Computed values

Fe3Ni5 (Pmm2, No. 25) (+0.5% biaxial strain in the (001) plane) was studied in PET-OMat-S (machine-learned potential), where its V/N equals 11.2 Å³/atom.
cristobalite-like germanium diselenide (I-42d, No. 122) (-0.8% uniaxial strain along [100]) was studied in DFT-LDA, where its direction-averaged hole mass m_h (harmonic mean) equals 0.373 mₑ.
A sheet of CaHI was studied in PBE0@PBE, where its calculated electronic band gap equals 5.79 eV.
Within rev-vdW-DF2, AlBNAs (R3m, No. 160) (at 0.5 GPa) is found to have a V/N of 12.8 Å³/atom.
Cu2WS2Se2 (Fmm2, No. 42) (at 2 GPa) was studied in GW (G0W0@PBEsol), where its calculated E_g (direct) equals 1.957 eV.
Mg2GeCrO5 (P4/nmm, No. 129) was studied in PBE+U, where its heat of formation equals -2.40 eV per atom.
NaCl-type strontium telluride (-1.6% biaxial strain in the (001) plane) was studied in PBEsol+SOC, where its direction-averaged hole mass m_h (harmonic mean) equals 0.285 mₑ.
Within PET-MAD-S 1.6+D3(BJ) (machine-learned potential), ordered W0.75Mo0.25S2 (Imm2, No. 44) (-3% uniaxial strain along [100], other dimensions held) is found to have a strain energy of 13.20 meV per atom and an applied uniaxial stress (σ > 0 for tension) of -8.043 GPa.
Within r²SCAN, BaLi2 (P6/mmm, No. 191) (on the lattice of BaAu2) is found to have an electronic DOS in a window of about ±0.2 eV centered on the Fermi energy of 0.645 states/eV per atom and a Fermi velocity averaged over the Fermi surface of 4.300 10⁵ m/s.
InGaSeTe (P4mm) was studied in WC (remark: doubtful: the k-mesh, or the interpolation on it, may be too coarse), where its electronic DOS in a window of about ±0.2 eV centered on the Fermi energy equals 0.438 states/eV per atom.
LaNiGa (P21/c, No. 14) was studied in GGA-PBE, where its V/N equals 20.9 Å³/atom. As measured, it has a volume of 20.64 Å³/atom (diffraction).
Within GGA-PBEsol, palladium silicide (Pnma, No. 62) is found to have an electronic DOS in a window of about ±0.4 eV centered on the Fermi energy of 0.196 states/eV per atom.
VSnS4 (P-3m1, No. 164) (-0.5% uniaxial strain along [1-100]) was studied in PBE+D3(BJ), where its V/N equals 19.6 Å³/atom.
Within RPBE, ordered CdS0.875Se0.125 (P3m1, No. 156) is found to have a calculated E_g (direct) of 1.065 eV.
ScBi2FeO6 (R3) was studied in PET-OMat-S (machine-learned potential), where its softest optical mode frequency at q = 0 (negative if unstable) equals 82.06 cm-1.
ordered Ge1.5Si1.5N4 (Imm2, No. 44) (+1.5% biaxial strain in the (001) plane) was studied in DFT-LDA, where its average electron effective mass equals 0.37 mₑ.
ordered PbSe0.5Te0.5 (R-3m, No. 166) (-0.5% biaxial strain in the (0001) plane) was studied in PBEsol0, where its calculated electronic band gap equals 1.45 eV. Measurements on unstrained PbSe0.5Te0.5 (alloy, Fm-3m) find a band gap of 0.3 eV (300 K, optical gap).
LaLuSc2O6 (P-3m1) was studied in r²SCAN, where its direction-averaged hole mass m_h (harmonic mean) equals 2.014 mₑ.
Within r²SCAN, a sheet of Ge2S3Se (on the lattice of Sn2S3Se) (remark: doubtful) is found to have an electron affinity (EA) of 6.18 eV.
Within MEAM (force field), PtNi2 (I4/mmm) (-0.8% uniaxial strain along [110]) (remark: doubtful: it relaxed to a cell whose proportions differ from the given one's by over 8%) is found to have a strain energy of 0.195 meV per atom and an applied uniaxial stress (σ > 0 for tension) of -0.626 GPa.
Within GGA-PBE, rock-salt sodium fluoride is found to have a calculated electronic band gap of 6.09 eV. When it is measured, the band gap is 11.9 eV.
Co3IrSi4 (R3) was studied in PET-OMat-S (machine-learned potential) (remark: without LO-TO splitting), where its maximum zone-center phonon frequency (no LO-TO splitting) equals 430 cm-1.
Within SevenNet-l3i5 (machine-learned potential), SnGe (Pmm2) (-1% uniaxial strain along [010]) is found to have a V/N of 29.1 Å³/atom.
SrHfSi3O9 (P-6c2, No. 188) (on the lattice of BaHfSi3O9) was studied in r²SCAN, where its average nearest-neighbor distance equals 1.738 Å and its average nearest-neighbor distance at the 6-coordinate Sr site equals 2.731 Å.